DFT results

compound; symmetry; case; experimental value; theory; remark; result
tetragonal Zr2CaBaO6; P4/mmm; -; -; HSE06@PBE; -; calculated energy gap 5.1 eV
cubic LuTe (lutetium monotelluride); Fm-3m; using the LaTe cell parameters; -; PBEsol; -; "mean distance to the closest neighbouring atom 3.194 angstrom; average distance from the Lu site to its 6 nearest neighbors 3.194 angstrom"
PbCd4Se5; Imm2; -; -; WC; -; calculated energy gap 1.2 eV
tetragonal ordered MgS0.5Se0.5; P-4m2; +1% [110] uniaxial strain; -; PBE0@PBE; -; calculated smallest direct gap 4.475 eV
Pd; Fm-3m; -; C44 = 72 GPa (cubic, single crystal, 298 K, adiabatic), Poisson's ratio = 0.393 (polycrystal, static optical interferometry), longitudinal speed of sound = 4540 m/s (fcc, 293 K), transverse speed of sound = 1900 m/s (fcc), Debye temperature = 274 K (low-temperature value); r2SCAN; -; "elastic tensor component C44 64.15 GPa; Poisson's ratio (Hill) 0.394; polycrystalline longitudinal sound velocity 4.552 km/s; transverse elastic wave velocity in the polycrystal 1.901 km/s; Debye temperature derived from elastic moduli 259.9 K"
monoclinic CdSn3O4; Cm; -; -; r2SCAN; doubtful: it includes the strain energy of another functional's geometry; formation enthalpy -1.2 eV/atom
Ag3Cl2Br; Immm; -; -; revPBE; -; Debye temperature derived from elastic moduli 125.7 K
monoclinic ZnCdSSe; Cm; (010) biaxial strain, ε = +1.5%; -; PBE; -; "harmonic mean of the directional hole effective masses 0.286 m_e; E_strain 2.926 meV atom⁻¹; ⟨σ∥⟩ (tension positive) 1.396 GPa"
rhombohedral Zn2Pb2SeTe3; R3m; -; -; PBE; -; "mass per unit volume 5.819 g/cm3; mean distance to the closest neighbouring atom 2.796 angstrom; lattice constant a 4.429 angstrom; c-axis length 50.76 angstrom; average distance from the Pb site to its 4 nearest neighbors 3.081 angstrom"
orthorhombic MoTa; Cmmm; (100) plane strained biaxially by +2.25%, remaining dimensions unchanged; -; PBE; -; "density of electronic states g(E) within roughly 0.2 eV on either side of the Fermi level 0.782 states/eV per atom; avg. Fermi velocity vF 6.128 10⁵ m/s; E_strain 25.71 meV atom⁻¹; ⟨σ∥⟩ (tension positive) 10.40 GPa"
trigonal ordered MoSe1.2Te0.8; P3m1; -; -; rev-vdW-DF2; -; "mass per unit volume 7.260 g/cm3; mean distance to the closest neighbouring atom 2.621 angstrom; lattice constant a 3.377 angstrom; c-axis length 33.90 angstrom; average distance from the Mo site to its 6 nearest neighbors 2.635 angstrom"
Pb2SnGe; P-4m2; -2% uniaxial strain along [110]; -; LDA; -; "density of electronic states g(E) within roughly 0.2 eV on either side of the Fermi level 0.138 states/eV per atom; E_strain 1.563 meV atom⁻¹; σ_uniaxial (tensile > 0) -0.769 GPa"
AlB2-type TiB2; P6/mmm; -2% biaxial strain in the (11-20) plane; unstrained TiB2 (P6/mmm): volume = 8.55 Å³/atom (diffraction); RPBE; -; atomic volume 8 Å^3/atom
3C-carborundum; F-43m; external pressure of 2 GPa; SiC (3C (zinc blende), F-43m) at ambient pressure: highest zone-centre phonon = 797.5 cm⁻¹ (292 K, FTIR reflectance); PBE; without LO-TO splitting; top zone-centre optical mode 783 cm⁻¹
trigonal Ge2SbGaTe5; P3m1; (0001) biaxial strain, ε = +0.8%; -; rev-vdW-DF2; -; "lattice constant a 4.228 angstrom; c-axis length 16.61 angstrom; mass per unit volume 6.293 g/cm3; mean distance to the closest neighbouring atom 2.936 angstrom; shortest bond length from Ge to its first coordination sphere 2.943 angstrom; longest Ge–X distance (X = first-shell neighbor) 3.008 angstrom"
monoclinic ordered W0.5Mo0.5Te2; C2/m; -0.75% [010] uniaxial strain; -; TASK; -; harmonic mean of the directional hole effective masses 0.598 m_e
monoclinic ordered Si0.5Ge0.5; C2/c; external pressure of 2 GPa; -; Tersoff (force field); -; atomic volume 21 Å^3/atom
tetragonal Ni3Hf4P8; P-4m2; -; -; PBE; -; atomic volume 15 Å^3/atom
rhombohedral Mg2AsCl; R3m; (0001) biaxial strain, ε = -3%; -; PBEsol; -; atomic volume 25 Å^3/atom
WMoO6; Pmm2; -; -; PBEsol; without LO-TO splitting; top zone-centre optical mode 964 cm⁻¹
tetragonal NbTiC2; P4/mmm; external pressure of 3 GPa; -; PBE; -; "lattice constant a 3.113 angstrom; c-axis length 4.394 angstrom; mass per unit volume 6.426 g/cm3; mean distance to the closest neighbouring atom 2.197 angstrom; shortest bond length from Nb to its first coordination sphere 2.197 angstrom; longest Nb–X distance (X = first-shell neighbor) 2.201 angstrom"
tetragonal HgTeWO6; P-42_1m; -; -; PBE0@PBE; -; calculated smallest direct gap 4.817 eV
LiScO2; P41212; -; -; rigid-ion Morse (force field); -; lowest Γ-point phonon frequency excluding acoustic modes (imaginary reported as negative) 45.83 cm⁻¹
rhombohedral In6GaP7; R3m; -; -; LDA; -; harmonic mean of the directional hole effective masses 0.109 m_e